Simulation summary

MnPSe3 (manganese selenophosphate) (space group R-3) was studied in r2SCAN+rVV10 (remark: in its own antiferromagnetic order), where its net magnetic moment equals 0.00 μB per atom. trirutile nickel tantalate was studied in DFT-PBE (remark: in its own antiferromagnetic order), where its net magnetic moment equals 0.00 μB per atom. Within BLYP, Ni3P (trinickel phosphide) (space group I-4) is found to have a net magnetic moment of 0.00 μB per atom. Within optB88-vdW, CoSb2O6 (space group P42/mnm) (remark: in its own antiferromagnetic order) is found to have a net magnetic moment of 0.00 μB per atom. Within DFT (LDA), corundum-type Co4Nb2O9 (remark: in its own antiferromagnetic order) is found to have a net magnetic moment of 0.00 μB per atom. Within MS2, B27-titanium monoboride is found to have a net magnetic moment of 0.00 μB per atom. monoclinic copper difluoride was studied in HSE06+D3 (remark: in its own antiferromagnetic order), where its net magnetic moment equals 0.00 μB per atom. Within revPBE+D3, Bi3FeMo2O12 (space group C2/c) (remark: D3 may have made this false; in its own antiferromagnetic order) is found to have a net magnetic moment of 0.00 μB per atom. RbOs2O6 (space group Fd-3m) was studied in rVV10, where its net magnetic moment equals 0.00 μB per atom. Within DFT-r2SCAN, A15 Nb3Pb is found to have a net magnetic moment of 0.08 μB per atom. Within r2SCAN+D4, C40 niobium disilicide is found to have a net magnetic moment of 0.00 μB per atom. Within optB86b-vdW, beta-ferrous sulphate (remark: in its own antiferromagnetic order) is found to have a net magnetic moment of 0.00 μB per atom. inverse spinel cobalt gallate (space group Imma) was studied in r2SCAN+D3 (remark: in its own antiferromagnetic order), where its net magnetic moment equals 0.00 μB per atom. helvite (Be3Mn4O12SSi3) was studied in r2SCAN+D3 (remark: D3 may have made this false; in its own antiferromagnetic order), where its net magnetic moment equals 0.00 μB per atom. Within DFT-r2SCAN, FePS3 (space group C2/m) (remark: in its own antiferromagnetic order) is found to have a net magnetic moment of 0.00 μB per atom. CsCeCdSe3 (space group Cmcm) was studied in HSEsol (remark: in its own antiferromagnetic order), where its net magnetic moment equals 0.00 μB per atom. Within revPBE+D3, marcasite iron ditelluride (space group Pnnm) is found to have a net magnetic moment of 0.00 μB per atom. infinite-layer LaNiO2 was studied in MS2 (remark: in its own antiferromagnetic order), where its net magnetic moment equals 0.00 μB per atom. Within HSEsol, β-iron disilicide is found to have a net magnetic moment of 0.00 μB per atom. chalcopyrite manganese germanium phosphide was studied in HSE06+D3 (remark: D3 may have made this false; in its own antiferromagnetic order), where its net magnetic moment equals 0.00 μB per atom. AlV4S8 (space group F-43m) was studied in B3LYP, where its net magnetic moment equals 0.54 μB per atom. Within OFR2, Fe3Si (triiron silicide) (space group Fm-3m) is found to have a net magnetic moment of 1.24 μB per atom. As measured, it has a saturation moment per atom of 1.27 μB (D0_3, 6.5 K, bulk, prepared at 800 C). pyrophanite (MnTiO3) (space group R-3) was studied in rVV10 (remark: in its own antiferromagnetic order), where its net magnetic moment equals 0.00 μB per atom. MnV2O4 (space group Fd-3m) was studied in vdW-DF2, where its net magnetic moment equals 0.14 μB per atom. Experimentally, it has a saturation moment per atom of 0.3 μB (spinel, 4.2 K). Within PBE+D3, PbSe2Ta (space group P-6m2) is found to have a net magnetic moment of 0.00 μB per atom. Within optB88-vdW, URu2Si2 (space group I4/mmm) (remark: in its own antiferromagnetic order) is found to have a net magnetic moment of 0.00 μB per atom. GdPt (space group Pnma) was studied in revPBE, where its net magnetic moment equals 3.58 μB per atom. Measurements on GdPt (Pnma) find a saturation moment per atom of 3.35 μB (polycrystal, 4.2 K, spontaneous magnetization). γ-dinickel orthosilicate was studied in DFT (LDA) (remark: in its own antiferromagnetic order), where its net magnetic moment equals 0.00 μB per atom. Cu2NiSn (space group Fm-3m) was studied in vdW-DF-cx, where its net magnetic moment equals 0.00 μB per atom. Sn3Y5 (space group P63/mcm) was studied in MS2, where its net magnetic moment equals 0.00 μB per atom. Within LAK, VMoO5 (vanadyl molybdate) (space group P4/n) (remark: in its own antiferromagnetic order) is found to have a net magnetic moment of 0.00 μB per atom. almandine (Al2Fe3O12Si3) was studied in AM05 (remark: in its own antiferromagnetic order), where its net magnetic moment equals 0.00 μB per atom.